| Compound | Symmetry | Case | Functional | Remark | Formation enthalpy [eV atom⁻¹] | experimental value |
|---|---|---|---|---|---|---|
| GaSe | - | 2D slab | DFT-LDA | doubtful: it includes the strain energy of another functional's geometry | -0.51 | - |
| trigonal NbMoN2 | P-3m1 | - | MACE-MPA-0 (machine-learned potential) | - | -0.67 | - |
| tetragonal YTaO4 | I-4m2 | - | GGA-PBEsol | doubtful: it includes the strain energy of another functional's geometry | -3.32 | YTaO4 (M' monoclinic, P2/c): formation enthalpy = -2067 kJ/mol, or -3.571 eV/atom (powder, 298 K, oxide melt solution calorimetry with literature oxide enthalpies) |
| trigonal Cd2TeSe | P3m1 | - | GGA-PBEsol | - | -0.45 | - |
| hexagonal TaVC2 | P-6m2 | - | AM05 | doubtful: it includes the strain energy of another functional's geometry | -0.14 | - |
| NbMoS4 | P-6m2 | - | optB88-vdW | doubtful: it includes the strain energy of another functional's geometry | -1.18 | - |
| trigonal WMoSe2S2 | P3m1 | superlattice period 4 + 4 | r²SCAN+rVV10 | - | -0.85 | - |
| tetragonal Mg2TeSe | P4/mmm | superlattice period 3 + 3 | GGA-PBE | - | -0.99 | - |
| CuPt-ordered In2AsSb | - | - | GGA-PBEsol | - | -0.11 | - |
| tetragonal Ru2ZnSn | P4/mmm | - | r2SCAN meta-GGA | - | 0.01 | - |
| Mo6IrPt | Pm-3 | 1 + 1 superlattice | PET-MAD-S 1.6 (machine-learned potential) | - | -0.09 | - |
| MoTe2 | - | sheet | rev-vdW-DF2 | - | -0.14 | - |
| rhombohedral InScGaAlO6 | R3 | superlattice period 1 + 1 | r2SCAN meta-GGA | doubtful: it includes the strain energy of another functional's geometry | -2.75 | - |
| Hf2SiGeO8 | Cmmm | 2 + 2 superlattice | GGA-PBEsol | - | -2.85 | - |
| trigonal NiCuIn | P3m1 | - | PET-OMat-S (machine-learned potential) | - | 0.25 | - |
| trigonal Ni2Cu2AlIn | P3m1 | superlattice period 2 + 2 | GGA-PBEsol | - | 0.08 | - |